First-principles data

tetragonal BCl in P42/nmc, #137, at a pressure of 2 GPa
functional: PET-OMat-S+D3(BJ) (machine-learned potential)
remark: without LO-TO splitting
maximum zone-center phonon frequency (no LO-TO splitting): 1405 cm⁻¹
experimental value: BCl (P42/nmc) at ambient pressure: highest zone-centre phonon = 1302 cm⁻¹ (Raman and infrared spectroscopy)

tetragonal Cd4Co intermetallic in I4/m, #87, biaxially strained by +2.25% in the (001) plane, cell otherwise fixed
functional: DFT-PBEsol
lowest zone-center optical phonon frequency (negative if imaginary): 31.64 cm⁻¹